DFT results

BaVNiP2 in I-4m2, -2% biaxial strain in the (001) plane by SCAN -> total magnetic moment per atom 0.2 μB per atom
BaGa2GeO6 in R3, No. 146, R3 order with 67% unlike pairs by r²SCAN -> average volume per atom 14 A^3/atom
BaSrTi2Sn4O12 in I4mm, No. 107, -2% biaxial strain in the (001) plane by GGA-PBEsol -> lattice strain Δd/d0 of the (001) planes 6.604 %
MgSc3S in Cmmm, No. 65 by BEEF-vdW -> average DOS within approximately ±0.2 eV of the Fermi level 0.736 states/eV per atom
Ag2InSeS2 in Cc, No. 9 by GGA-PBEsol -> average volume per atom 24 A^3/atom
Cd5Pb3S7Te in Cm by GGA-PBEsol -> strong-absorption onset (α = 10 μm⁻¹) 2.105 eV, R at 589 nm 33.44 %, n(589 nm) 3.678, optical constant k at λ = 589 nm 0.468, n(193 nm) 1.618, optical constant k at λ = 193 nm 1.878
Hf2InN in R-3m, +2% uniaxial strain along [11-20], other dimensions held by WC (remark: doubtful) -> Fermi-surface average of vF 4.333 10⁵ m/s
PdPb3P4 in I-42m, No. 121 by GGA-PBEsol -> average DOS within approximately ±0.2 eV of the Fermi level 0.249 states/eV per atom
Mg6GeO8 in Fm-3m, No. 225, +1.6% biaxial strain in the (001) plane by GGA-PBEsol -> calculated band gap 4.1 eV
Sb3S3O2 in I4/mmm, No. 139, -3% biaxial strain in the (001) plane by r2SCAN+D3(BJ) -> lattice strain Δd/d0 of the (001) planes 2.316 %
NaVBr6 in F-43m by r²SCAN -> average volume per atom 32 A^3/atom
Ba3GeAlSn2 in Imm2, No. 44 by GGA-PBEsol -> ΘD (elastic) 201.8 K
Mn2GeAl in P4/mmm, No. 123 by HSE03 -> calculated band gap 0.0 eV
Cs2CoH4 in I4/mmm, No. 139 by GGA-PBEsol -> me* 2.09 m0
hafnium oxide in Pmn21, No. 31, +1.12% shear strain between [100] and [010] by HSE06 (remark: doubtful) -> me* 1.05 m0
ZnGa5 in Cmmm by r2SCAN+SOC -> average DOS within approximately ±0.2 eV of the Fermi level 0.330 states/eV per atom
ZrTiN2 in P2/m, No. 10 by r²SCAN -> mass density 6.351 g/cm³, mean nearest-neighbor separation 2.214 Å
orthorhombic barium indate by SevenNet-0+D3(BJ) (machine-learned potential) -> average volume per atom 17 A^3/atom [lab value: volume 16.97 Å³/atom (diffraction)]
U2Co3Si in P63/mmc, +3.6% biaxial strain in the (0001) plane, other dimensions held by GGA-PBEsol -> total magnetic moment per atom 0.2 μB per atom
In3BiTe2 in I4/mmm, No. 139 by MACE-MPA-0 (machine-learned potential) -> C44 9.73 GPa, Poisson's ratio (Voigt–Reuss–Hill average) 0.326, polycrystalline P-wave velocity 2.831 km/s, transverse sound velocity vt of the polycrystalline aggregate 1.437 km/s, ΘD (elastic) 152.5 K
Ga7As6Sb in R3m, No. 160, on the lattice of Ga7P6Sb by r²SCAN -> mean nearest-neighbor separation 2.386 Å, avg. NN distance at the As site (4 neighbors) 2.388 Å
Ni2SnSb in Amm2, No. 38 by r²SCAN (remark: doubtful) -> average DOS within approximately ±0.4 eV of the Fermi level 0.452 states/eV per atom
HAlS2 in Pmn21, No. 31 by r2SCAN+D3(BJ) -> formation energy from the elements -0.9 eV per atom
VIr4Fe3 in I4/mmm, No. 139 by PET-OMat-S (machine-learned potential) (remark: not the ground state; doubtful: it relaxed to a cell whose proportions differ from the given one's by over 8%) -> compression modulus 156 GPa